Simulation summary

W<sub>3</sub>MoS<sub>4</sub>Se<sub>4</sub> (No. 6) by GW (G0W0 from PBE) => calculated bandgap 1.3 eV
strontium zirconium titanium oxide (Sr<sub>2</sub>ZrTiO<sub>6</sub>) (No. 87), (100)-oriented surface, 8.5 Å slab by DFT (PBEsol) => calculated bandgap 2.8 eV
ordered Ba₀.₅Sr₀.₅HfO₃(1 0 0) (I4̄2m, no. 121), 11.7 Å thick film by vdW-DF-C09 => calculated bandgap 3.7 eV
InGaPAs(11-20) surface (No. 160), 6.2 Å slab by HSE06@PBE => calculated bandgap 1.1 eV
YGa2AlN4 (Pm) by DFT (PBEsol) => calculated bandgap 1.7 eV
Ca<sub>12</sub>SiGe<sub>3</sub>O<sub>4</sub> (No. 25) by HSEsol => calculated bandgap 0.6 eV
BiSbSe<sub>2</sub>Te (No. 10), 2D form, 2 monolayers by HSE06@PBE => calculated bandgap 0.9 eV; vs observed: bulk BiSbSe2Te (alloy, R-3m): band gap = 0.26 eV (5 K, onset of infrared transmittance)
Zn<sub>8</sub>S<sub>6</sub>SeTe (No. 8) by PBE0@PBE => calculated bandgap 2.6 eV
fcc Cu(001) surface, 5.4 Å slab by DFT (PBE) => calculated bandgap 0.0 eV; vs observed: bulk Cu (Fm-3m): band gap = 0 eV (a metal, no gap)
Y-Ru compound Y<sub>3</sub>Ru (No. 62), (100)-oriented surface, 3.6 Å slab by r²SCAN+rVV10 => calculated bandgap 0.0 eV
α-GeS, 2D form, 5 monolayers by HSE03 => calculated bandgap 1.7 eV; vs observed: GeS (Pnma): band gap = 1.6 eV (nanostructure, 60 layers, absorption edge)
MgCd3O4 (Cmc21) by AM05 => calculated bandgap 0.5 eV
NbAs (I41md), (110) surface, 4.8 Å film by DFT (PBE) => calculated bandgap 0.0 eV; vs observed: bulk NbAs (I41md): band gap = 0 eV (metallic, no gap)
GeSi<sub>3</sub> (No. 160) by HSE06 hybrid DFT => calculated bandgap 1.1 eV
Ga<sub>6</sub>P<sub>3</sub>Sb<sub>2</sub>As (No. 5) by DFT (PBE) => calculated bandgap 0.2 eV
W-Mo compound W<sub>7</sub>Mo (No. 115) by RPBE => calculated bandgap 0.0 eV